First-principles data

Task: estimate the GGA-PBEsol result for arsenopyrite FeAsS (-1% biaxial strain in the (100) plane).
Answer: maximum distance from As to its first-shell neighbors 2.385 Å and (100) out-of-plane strain 0.347 %

Q: What does GGA-PBE give for a 2D slab of HfNCl?
A: The electron affinity χ is 4.36 eV.

Q: What does MACE-MPA-0 (machine-learned potential) give for Hg2SSe (P3m1)?
A: The C44 is 10.98 GPa.

Q: What does PBE+U give for Rb4Cr5O12 (P1)?
A: The magnetization M is 0.48 μB per atom.

Task: estimate the GGA-PBEsol result for HgZnS2 (P3m1).
Answer: formation enthalpy -0.45 eV per atom

Q: What does MACE-MPA-0+D3(BJ) (machine-learned potential) give for In4AlN5 (C2/m) (+2% biaxial strain in the (001) plane, other dimensions held)?
A: The E(ε) − E(0) is 12.91 meV per atom and the mean in-plane stress (negative in compression) is 8.255 GPa.

Task: estimate the PET-OMat-S (machine-learned potential) result for GeSi7C8 (P3m1) (-0.75% uniaxial strain along [0001]).
Answer: E(ε) − E(0) 0.986 meV per atom and tension-positive uniaxial stress -3.924 GPa

Q: What does RPBE give for La5Sn3 (P6_3/mcm) (remark: doubtful: it includes the strain energy of another functional's geometry)?
A: The formation enthalpy is -0.69 eV per atom.

Task: estimate the GGA-PBEsol result for a sheet of ZrTiSeS3O2 (+2% biaxial strain in its plane) (remark: doubtful).
Answer: CBM effective mass 0.62 m_0

Q: What does GGA-PBEsol give for ScGaN2 (Imma) (remark: doubtful: the gap is so narrow that the bands may be crossed or inverted)?
A: The theoretical Eg is 0.06 eV.

Experimentally, GaP (F-43m) has a volume of 20.24 Å³/atom (diffraction).
Q: What does GGA-PBEsol give for GaP (R-3m)?
A: The V/N is 20.2 Å^3/atom.

Task: estimate the HSE06@PBE result for In2AlAs3 (P3m1).
Answer: theoretical minimum vertical band gap 0.831 eV